{"formula": "Re2AgGa", "sg": "P4/mmm, #123", "case": "at 8 GPa", "xc": "DFT-PBEsol", "volume per atom [Å3/atom]": 14}
{"formula": "LaNdFeO4", "sg": "I4mm, #107", "xc": "DFT-PBEsol", "ρ [g/cm3]": 7.087, "mean nearest-neighbour (NN) spacing [Å]": 2.151, "a [Å]": 3.892, "c-axis lattice parameter [Å]": 12.47, "⟨d⟩ from the Fe site to its 4 NNs [Å]": 1.946}
{"formula": "Li2PdH4", "sg": "I4/mmm", "case": "+3% biaxial strain in the (001) plane, other dimensions held", "xc": "HSE06@PBE", "computed lowest direct band-gap energy E_dir [eV]": 3.301}
{"formula": "ilmenite-type manganese metagermanate", "case": "-3.6% strain applied along the [0001] axis", "xc": "DFT (r2SCAN)", "average transverse strain [%]": 0.860}
{"formula": "MoTeSe", "case": "two-dimensional crystal", "xc": "MACE-MPA-0 (machine-learned potential)", "formation energy per atom [eV atom⁻¹]": -0.5}
{"formula": "WNbS3Se", "sg": "Cm, #8", "xc": "PBE+D3(BJ)", "volume per atom [Å3/atom]": 18}
{"formula": "InGaAlAs3", "sg": "Cm, #8", "xc": "PBE+D3", "remark": "doubtful: the gap is so narrow that the bands may be inverted", "harmonic mean of the directional hole effective masses [m_e]": 0.078}
{"formula": "In6As5N", "sg": "P31m, #157", "xc": "MACE-MPA-0 (machine-learned potential)", "formation energy per atom [eV atom⁻¹]": -0.2}
{"formula": "ordered Ga0.2Al0.8P0.8As0.2", "sg": "R3m, #160", "case": "at 6 GPa", "xc": "DFT (r2SCAN)", "volume per atom [Å3/atom]": 20}
{"formula": "zinc-blende indium monoantimonide", "xc": "DFT-PBE", "G_H [GPa]": 19.49, "polycrystalline Young's modulus (Hill) [GPa]": 49.68, "C11 [GPa]": 54.17, "C12 [GPa]": 27.97, "C44 [GPa]": 25.44, "observed": "shear modulus = 22.1 GPa (isotropic average of measured elastic constants), Young's modulus = 61.9 GPa (zincblende, isotropic polycrystal average), C11 = 67 GPa (single crystal, 298 K), C12 = 37 GPa (cubic, single crystal, 298 K, adiabatic), C44 = 30.2 GPa (cubic, single crystal, 298 K)"}
{"formula": "Bi2Te3 (dibismuth tritelluride)", "case": "two-dimensional crystal", "xc": "DFT-PBE", "computed lowest direct band-gap energy E_dir [eV]": 1.236}
{"formula": "AlBN2", "sg": "P3m1, #156", "case": "at 2 GPa", "xc": "DFT (LDA)", "total (electronic + ionic) dielectric constant": 10}
{"formula": "Zn5Sn", "sg": "R32, #155", "case": "constrained to the Au5Sn lattice", "xc": "DFT-PBE", "mean nearest-neighbour (NN) spacing [Å]": 2.801, "⟨d⟩ from the Zn site to its 12 NNs [Å]": 3.000}
{"formula": "magnetite (Fe3O4)", "sg": "Fd-3m", "xc": "rSCAN", "net spin moment [μB/atom]": 0.6, "observed": "saturation moment per atom = 0.586 μB (inverse spinel, low temperature)"}
{"formula": "MoVS4", "sg": "P-6m2, #187", "case": "+1.5% equibiaxial strain in (0001)", "xc": "PBE+D3(BJ)", "computed band-gap energy [eV]": 0.0}
{"formula": "ordered GaP0.5Sb0.5", "sg": "P-4m2, #115", "case": "+1.5% (001) biaxial strain, out-of-plane dimension fixed", "xc": "PET-MAD-S 1.6 (machine-learned potential)", "lowest optical phonon frequency at Γ (imaginary shown as negative) [cm^-1]": 80.68}